Simulation summary

crystal & space group & case & theory & remark & result & observed \\
\hline
Cd2Zn3S3Te2 & R3m & (11-20) surface, 8.4 Å film & PBE & - & ⟨d$_{NN}$⟩ 2.455 Å; film thickness (nucleus to nucleus) 7.678 Å; shortest interatomic distance d$_{min}$ 2.286 Å & - \\
FeCo$_2$ & P$\bar{3}$m1 & (0001) surface, thickness t = 6.2 Å & PBEsol & - & D(E) averaged from about 0.2 eV below to about 0.2 eV above E$_F$ 1.140 states/eV per atom; spin polarization near the Fermi level -72.59 %; maximum local spin moment 2.576 μ_B & - \\
Na$_2$MnN$_2$ & P$\bar{3}$m1 & (11$\bar{2}$0) surface, thickness t = 5.9 Å & PBEsol & doubtful & work function φ 2.0 eV & - \\
AlCu & R$\bar{3}$m & substitutional Ga on the Al site, 1/16 substitution & r2SCAN & - & D(E) averaged from about 0.4 eV below to about 0.4 eV above E$_F$ 0.295 states/eV per atom & - \\
Ge$_4$H & - & nanosheet, H → Br in the outermost H layer & PBE & - & work function φ 5.4 eV & - \\
SnSi$_2$CGe$_2$ & P3m1 & substitutional Ga on the Si site (next to 4 Ge), 12.5% Ga doping & LDA & - & theoretical energy separation between the highest filled and lowest empty states 0.000 eV & - \\
ordered SnTe$_{0.375}$S$_{0.125}$Se$_{0.5}$ & - & nanosheet & PBE & - & theoretical band gap 0.5 eV & - \\
Ti$_4$O$_5$ & I4/m & - & MACE-MPA-0 (machine-learned potential) & - & formation enthalpy -2.8 eV/atom & - \\
AgAlO$_2$ & C2/m & - & PBE0 & - & theoretical band gap 3.1 eV & AgAlO2 (β, cristobalite type): band gap = 2.95 eV \\
CoCu$_2$ & I4/mmm & (001) surface, thickness t = 5.6 Å & SevenNet-l3i5 (machine-learned potential) & - & surface formation energy 1.3 J/m² & - \\
HgMg$_4$ZnS$_4$Se$_2$ & Cm & substitutional N on the S site (site 1 of 4), 1/8 substitution & SevenNet-0 (machine-learned potential) & - & substitutional energy 2.7 eV & - \\
Ge3Si3N8 & P-6 & - & PBE+D3(BJ) & - & theoretical largest energy gap near the Fermi level 3.592 eV; theoretical energy separation between the highest filled and lowest empty states 3.592 eV & - \\
Zr2AlN & P63/mmc & In substituting for Al, 1 in 8 & SevenNet-0 (machine-learned potential) & - & substitutional energy 0.0 eV & - \\
SiGeO4 & C2221 & - & SevenNet-l3i5 (machine-learned potential) & - & formation enthalpy -2.2 eV/atom & - \\
SiGe$_2$N$_4$ & I$\bar{4}$2d & neutral N interstitial, 28 atoms per supercell & r2SCAN+D3(BJ) & - & total magnetic moment per cell 1 μ_B; maximum local spin moment 0.355 μ_B & - \\
Mn$_3$Fe$_3$Ge$_2$ & Amm2 & neutral Fe antisite on the Ge site (site 2 of 2), 32 atoms per supercell & PBE & doubtful & average nearest-neighbor outward relaxation at the defect site -0.037 Å; largest displacement of a host atom 0.065 Å & - \\
IrSbS & Pmn2$_1$ & (100) surface, thickness t = 3.8 Å & HSE06@PBE & - & ionization potential 5.2 eV & - \\
ordered Mg$_{0.5}$Zn$_{0.5}$O & P3m1 & (11$\bar{2}$0) surface, thickness t = 4.9 Å & HSE06 & - & electron affinity χ 3.0 eV & - \\
Si$_4$GeC$_3$ & P3m1 & - & PBEsol & - & formation enthalpy 0.1 eV/atom & - \\
alpha-ZrSi & - & (010) surface, thickness t = 3.8 Å & PW91 & - & D(E) averaged from about 0.2 eV below to about 0.2 eV above E$_F$ 0.612 states/eV per atom & - \\
NiGe & - & (100)-oriented film, ca. 8 Å thick, outermost germanium exchanged for silicon & LDA & - & D(E) averaged from about 0.2 eV below to about 0.2 eV above E$_F$ 0.524 states/eV per atom & - \\
YbSi & Cmcm & neutral vacancy on the Yb sublattice, supercell size: 32 atoms, chemical potential limit: Si-rich & SevenNet-0 (machine-learned potential) & - & defect formation energy 1.0 eV & - \\
L12 LaPd$_3$ & Pm$\bar{3}$m & (111) surface, thickness t = 7.2 Å & PBEsol & - & work function φ 3.7 eV & - \\
bcc Ta & - & - & r2SCAN & - & V/N 18 Å^3/atom & volume = 18.01 Å³/atom (diffraction) \\